Calculated properties

Within HSE06, a slab model of the (001) surface of MnBiSe2Br (roughly 13 Å in thickness, outermost Bi sites occupied by As) is found to have a highest spin moment of any atom of 4.542 μB.
Within HISS, α-PbO2-type GeO2 is found to have a hole eff. mass (directional harmonic avg.) of 1.035 m₀, a Voigt–Reuss–Hill shear modulus of 162.6 GPa, a Hill Young's modulus EH of 412.5 GPa, a Poisson's ratio (Hill) of 0.268, a longitudinal sound speed in the polycrystalline material of 8.886 km s⁻¹ and a vt (polycrystal) of 5.000 km s⁻¹. In experiments on GeO2 (amorphous), the longitudinal speed of sound is 3.61 km/s (290 K) and the transverse speed of sound is 2.21 km/s (290 K). In experiments on GeO2 (amorphous, glass), the Young's modulus is 43.3 GPa. In experiments on GeO2 (amorphous, vitreous), the Poisson's ratio is 0.197 (298 K). In experiments on GeO2 (rutile structure, P42/mnm), the shear modulus is 150.8 GPa (298 K, isotropic average).
Pd3Ag4 (No. 71) was studied in PBEsol, where its elastic-constant Debye temperature TD equals 279.5 K.
Ag2TlAsS4 (No. 23) was studied in HISS, where its calculated lowest direct band-gap energy E_dir equals 2.275 eV.
Neutral antisite In on the Mg sublattice in Mg2HfIn (No. 123) (periodic cell with 32 atoms) was studied in PBEsol, where its electronic density of states near the Fermi level (within about 0.4 eV) equals 0.423 states/eV per atom.
Within HSE06, a neutral interstitial Li atom in SnGe3S2Se2 (No. 8) (pure-element reservoirs, 32-atom supercell) (remark: doubtful: it includes the strain energy of another functional's geometry) is found to have a formation energy of -0.02 eV.
A H-on-O substitution (5-fold site) in orthorhombic CaTiO3 (No. 62) (1 out of 24) was studied in r2SCAN, where its a-axis length equals 5.453 Å, its lattice constant b equals 7.631 Å, its unit-cell edge length c equals 5.369 Å, its mean distance between the dopant and its 2 nearest neighbours equals 2.047 Å and its ΔV_atom/V_atom equals 0.283 %.
Within HSE06, a slab model of the (100) surface of CuBiO3 (~10 Å thick, indexed on the ordered crystal's axes, outermost Bi replaced by As) (remark: doubtful: the gap is so narrow that the bands may be crossed or inverted) is found to have a calculated lowest direct band-gap energy E_dir of 0.275 eV.
Within PBEsol+D3(BJ), a neutral Zn monovacancy in CdZn2Se3 (No. 119) (periodic cell with 30 atoms) is found to have a calculated maximum gap around the Fermi energy of 1.111 eV and a calculated HOMO-LUMO energy gap ΔEHL of 0.000 eV.
Nb2AlW12 (I4/m) was studied in r²SCAN+SOC, where its electronic density of states near the Fermi level (within about 0.4 eV) equals 0.512 states/eV per atom and its alloy formation enthalpy from the I4/m parent compounds AlW4 and NbW4 equals 23.04 meV/atom.
Within r²SCAN-L, a neutral N monovacancy (next to 3 W and 3 Zr) in ZrNbW2N4 (No. 187) (periodic cell with 32 atoms) is found to have an electronic density of states near the Fermi level (within about 0.4 eV) of 0.333 states/eV per atom.
Within PBEsol, ScZrIrAg (No. 216) is found to have an elastic constant C44 of 49.82 GPa, a Poisson's ratio (Hill) of 0.390, a longitudinal sound speed in the polycrystalline material of 4.423 km s⁻¹, a vt (polycrystal) of 1.878 km s⁻¹ and an elastic-constant Debye temperature TD of 241.4 K.
Fr2ScAgCl6 (No. 225) was studied in PET-MAD-S 1.6+D3(BJ) (machine-learned potential), where its heat of formation equals -2.16 eV atom⁻¹.
The (100) face of Zr2MoN3 (No. 12) (11.4 Å slab) was studied in PBEsol, where its workfunction equals 3.73 eV.
The (11-20) face of Mg2Cd2S3Te (No. 156) (4.2 Å slab) was studied in sX-LDA, where its calculated Eg equals 3.15 eV.
In5Ga3 (No. 69) was studied in HSE06, where its calculated Eg equals 0.00 eV.
Within LDA, a Mn-on-Fe substitution in CuFeI4 (No. 5) (1 out of 6) is found to have a total spin magnetic moment of the cell of 1 μB and a highest spin moment of any atom of 3.958 μB.
Neutral interstitial Ba in NaBa2Ta3O9 (No. 164) (periodic cell with 30 atoms) was studied in HSE06, where its electronic density of states near the Fermi level (within about 0.4 eV) equals 0.178 states/eV per atom.
The (100) face of TlCuBiCl6 (No. 5) (3.5 Å slab) was studied in GAM (remark: doubtful: it includes the strain energy of another functional's geometry), where its surface energy equals 0.15 J m⁻².
Within rev-vdW-DF2, the (10-10) surface of Mg3VRh4 (R-3m) (3.7 Å film) is found to have an electronic density of states near the Fermi level (within about 0.2 eV) of 0.716 states/eV per atom.
Within PBEsol, spinel CdAl2O4 is found to have a Voigt–Reuss–Hill shear modulus of 69.29 GPa, a Hill Young's modulus EH of 185.0 GPa, an elastic constant C11 of 239.8 GPa, an elastic constant C12 of 160.1 GPa, an elastic constant C44 of 100.3 GPa and a Poisson's ratio (Hill) of 0.335.
The (100) face of Zr3Ni (No. 63) (8.0 Å slab) was studied in PBEsol, where its electronic density of states near the Fermi level (within about 0.2 eV) equals 1.166 states/eV per atom.
The (11-20) face of CaRuGa2 (No. 166) (8.4 Å slab) was studied in PBEsol, where its electronic density of states near the Fermi level (within about 0.2 eV) equals 0.625 states/eV per atom.
MnCo2Ge (No. 139) was studied in HSE12s, where its net spin moment equals 2.04 Bohr magnetons per atom. As measured, MnCo2Ge (Fm-3m) has a saturation moment per atom of 1.267 μB (5 K, SQUID magnetometry).
Within MACE-MPA-0 (machine-learned potential), K2LiBP2 (No. 12) is found to have a Voigt–Reuss–Hill shear modulus of 12.35 GPa, a Hill Young's modulus EH of 31.94 GPa, a Γ-point frequency of the computational cell's topmost phonon branch of 1087 cm-1, a Poisson's ratio (Hill) of 0.293, a longitudinal sound speed in the polycrystalline material of 4.834 km s⁻¹ and a vt (polycrystal) of 2.616 km s⁻¹.
Within LDA, a Sn-on-Sb substitution in RbKNaSb (No. 216) (1 out of 8) is found to have a total spin magnetic moment of the cell of 1 μB and a highest spin moment of any atom of 0.505 μB.
A neutral Ga monovacancy in Au5AgGa2 (No. 140) (periodic cell with 32 atoms) was studied in HSE06, where its electronic density of states near the Fermi level (within about 0.4 eV) equals 0.221 states/eV per atom.
ZrTa5Nb4 (No. 123) was studied in LDA, where its electronic density of states near the Fermi level (within about 0.2 eV) equals 1.446 states/eV per atom.
Pb4SSeTe2 (No. 99) was studied in PBEsol, where its atomic volume equals 30.4 A^3/atom.
Within MS1, FrMnBr3 (P63/mmc) (remark: not the ground state) is found to have a calculated Eg of 2.01 eV.
Within PBEsol, a (100) film of Cd3Zn2S5 (about 8 Å thick ({110} on the underlying cubic axes)) is found to have an a-axis length of 5.675 Å, a lattice constant b of 19.88 Å, a ⟨dNN⟩ of 2.340 Å and a thickness between the outermost atoms of 6.339 Å.
A neutral Pd monovacancy (site 2 of 2) in Ca5Pd2Ge (No. 69) (periodic cell with 32 atoms) was studied in r2SCAN, where its electronic density of states near the Fermi level (within about 0.4 eV) equals 0.538 states/eV per atom.